Formula  Symmetry  System  Theory  Remark  Result  expt.
SnNi₂Ta₂  Cmmm, No. 65  -  WC  -  DOS within ~0.2 eV of EF 0.667 states/eV per atom  -
LaYO2Te  I4mm  -  LDA  -  lowest optical phonon frequency at Γ (imaginary shown as negative) 79.09 cm⁻¹  -
MgS₂  R3̄m, No. 166  -  PBEsol  doubtful: it relaxed to a cell whose proportions differ from the given one's by over 8%  mean high-frequency relative permittivity 6.396; n∞ (orientational average) 2.529  -
Heusler ScPd2Sn  Fm-3m  +3% uniaxial strain along [001]  CHGNet 0.3.0 (machine-learned potential)  -  mean atomic volume 18.0 Å³ per atom  unstrained ScPd2Sn (Fm-3m): volume 17.19 Å³/atom (diffraction)
Sn₃SiGe₄  Cm, No. 8  at 2 gigapascals  PBEsol  -  lowest optical phonon frequency at Γ (imaginary shown as negative) 24.02 cm⁻¹  -
HfMg₂S₃O  Cm, No. 8  -  HSE06  without LO-TO splitting  highest optical phonon frequency at Γ 546 cm⁻¹  -
LuSrO₄  Cm, No. 8  -  HSE06  doubtful: a missing or small moment may come from starting with too little spin, or none  DOS within ~0.2 eV of EF 0.321 states/eV per atom  -
CdNi₅  P4/mmm, No. 123  -  PBEsol  -  second-order elastic constant C13 171.9 GPa; second-order elastic constant C33 212.0 GPa; second-order elastic constant C44 112.6 GPa; highest spin magnetic moment among all atomic sites 0.640 Bohr magnetons; Poisson's ratio from the Hill-averaged bulk and shear moduli 0.343; longitudinal sound velocity vl (polycrystalline) 5.331 km/s  -
InAg₂NaCl₆  R3, No. 146  -1.5% biaxial strain parallel to (0001)  HISS  -  calculated minimum direct band gap 4.058 eV  -
orthorhombic Sb₂Se₃  -  -  rVV10  -  mean atomic volume 28.8 Å³ per atom  volume 26.92 Å³/atom (diffraction)
stannite SnCdCu₂S₄  -  +1.2% uniaxial deformation along [001]  PBEsol  -  strain energy 0.409 meV atom⁻¹; applied uniaxial stress (σ > 0 for tension) 0.527 GPa  -
cubic perovskite CaRbCl₃  -  -  PBEsol  -  mean atomic volume 30.1 Å³ per atom  -